First-principles data

Ag2 In2 S5 Zn1 (P3m1) / PBE+D3(BJ) / a: 3.961 angstrom / length of lattice vector c: 35.80 angstrom / crystal density: 4.582 g cm⁻³ / mean nearest-neighbour distance: 2.415 angstrom / shortest center-to-vertex distance in the Ag coordination polyhedron: 2.371 angstrom / longest center-to-vertex distance in the Ag coordination polyhedron: 2.589 angstrom
Hf1 Se1 Te1 (P-6m2) / rev-vdW-DF2 / a: 3.744 angstrom / length of lattice vector c: 13.50 angstrom / crystal density: 7.806 g cm⁻³ / mean nearest-neighbour distance: 2.799 angstrom / shortest center-to-vertex distance in the Hf coordination polyhedron: 2.722 angstrom / longest center-to-vertex distance in the Hf coordination polyhedron: 2.876 angstrom
Cr1 F12 Ir1 K6 (R-3m), at 4 gigapascals / PBE / a: 6.157 angstrom / length of lattice vector c: 30.08 angstrom / crystal density: 3.566 g cm⁻³ / mean nearest-neighbour distance: 2.221 angstrom / shortest center-to-vertex distance in the Cr coordination polyhedron: 1.905 angstrom / longest center-to-vertex distance in the Cr coordination polyhedron: 1.905 angstrom
CuPt-type In0.5Al0.5P / PBE / a: 4.050 angstrom / length of lattice vector c: 19.89 angstrom / crystal density: 3.593 g cm⁻³ / mean nearest-neighbour distance: 2.429 angstrom / shortest center-to-vertex distance in the P coordination polyhedron: 2.371 angstrom / longest center-to-vertex distance in the P coordination polyhedron: 2.582 angstrom
Fe1 Ga1 O6 Sb2 (R3) / PBE / a: 5.652 angstrom / length of lattice vector c: 14.51 angstrom / crystal density: 5.771 g cm⁻³ / mean nearest-neighbour distance: 1.953 angstrom / shortest center-to-vertex distance in the O coordination polyhedron: 1.924 angstrom / longest center-to-vertex distance in the O coordination polyhedron: 2.266 angstrom
Li1 O6 Rb1 Ta2 (Fm-3m), at 10 gigapascals / PBEsol / a: 7.848 angstrom / crystal density: 7.562 g cm⁻³ / mean nearest-neighbour distance: 2.125 angstrom / shortest center-to-vertex distance in the Li coordination polyhedron: 2.775 angstrom / longest center-to-vertex distance in the Li coordination polyhedron: 2.775 angstrom / (V − V0)/V0: -4.320 %
Ag5 I2 P1 S4 (Amm2) / PBEsol / a: 7.435 angstrom / b lattice parameter: 11.21 angstrom / length of lattice vector c: 6.619 angstrom / crystal density: 5.735 g cm⁻³ / mean nearest-neighbour distance: 2.365 angstrom / shortest center-to-vertex distance in the I coordination polyhedron: 2.803 angstrom
Fe1 Mn1 Ni1 O4 (Imma) / PBEsol / a: 5.820 angstrom / b lattice parameter: 5.823 angstrom / length of lattice vector c: 8.136 angstrom / crystal density: 5.624 g cm⁻³ / mean nearest-neighbour distance: 1.911 angstrom / shortest center-to-vertex distance in the Fe coordination polyhedron: 1.880 angstrom
As4 Ba2 Fe2 O1 Ti2 (I4/mmm) / PBE (remark: doubtful) / a: 4.034 angstrom / length of lattice vector c: 27.00 angstrom / crystal density: 6.030 g cm⁻³ / mean nearest-neighbour distance: 2.505 angstrom / shortest center-to-vertex distance in the O coordination polyhedron: 2.017 angstrom / longest center-to-vertex distance in the O coordination polyhedron: 2.017 angstrom; vs lab value: a = 4.028, c = 27.344 Å (298 K, diffraction)
Re3B (Cmcm) / PBE / a: 2.904 angstrom / b lattice parameter: 9.398 angstrom / length of lattice vector c: 7.346 angstrom / crystal density: 18.86 g cm⁻³ / mean nearest-neighbour distance: 2.236 angstrom / shortest center-to-vertex distance in the Re coordination polyhedron: 2.223 angstrom; vs lab value: a = 2.89, b = 9.313, c = 7.258 Å (diffraction, on the paper's own axes), density 19.66 g/cm³ (X-ray density)
double perovskite Cs2AgInBr6 (Fm-3m) / PBE / a: 11.21 angstrom / crystal density: 4.561 g cm⁻³ / mean nearest-neighbour distance: 2.996 angstrom; vs lab value: a = 11 Å (cubic double perovskite, powder, XRD)
ordered Ge2.5Si0.5N4 (I-4), under biaxial strain of +3% in the (001) plane / PBE / a: 7.037 angstrom / length of lattice vector c: 6.559 angstrom / crystal density: 5.146 g cm⁻³ / mean nearest-neighbour distance: 1.832 angstrom / shortest center-to-vertex distance in the Si coordination polyhedron: 1.776 angstrom / longest center-to-vertex distance in the Si coordination polyhedron: 1.776 angstrom
Ge2 Ni1 Pd1 (Pmn21), under biaxial strain of -3.6% in the (001) plane / PBEsol / a: 3.392 angstrom / b lattice parameter: 5.337 angstrom / length of lattice vector c: 6.267 angstrom / crystal density: 9.086 g cm⁻³ / mean nearest-neighbour distance: 2.395 angstrom / shortest center-to-vertex distance in the Ge coordination polyhedron: 2.379 angstrom
Ag2 Hg1 Sr1 (Cmcm), uniaxial strain ε = +3.6% along [001] / PBE / a: 4.756 angstrom / b lattice parameter: 11.17 angstrom / length of lattice vector c: 7.702 angstrom / crystal density: 8.178 g cm⁻³ / mean nearest-neighbour distance: 2.997 angstrom / shortest center-to-vertex distance in the Sr coordination polyhedron: 3.290 angstrom
B2 Ba1 Co2 O6 (I4/mcm) / PBE+U / a: 9.302 angstrom / length of lattice vector c: 7.327 angstrom
C3 Ge1 Sn4 (P3m1), uniaxial strain ε = +0.75% along [0001] / rev-vdW-DF2 / a: 3.710 angstrom / length of lattice vector c: 12.79 angstrom / crystal density: 6.357 g cm⁻³ / mean nearest-neighbour distance: 2.262 angstrom / shortest center-to-vertex distance in the Ge coordination polyhedron: 2.557 angstrom / longest center-to-vertex distance in the Ge coordination polyhedron: 2.690 angstrom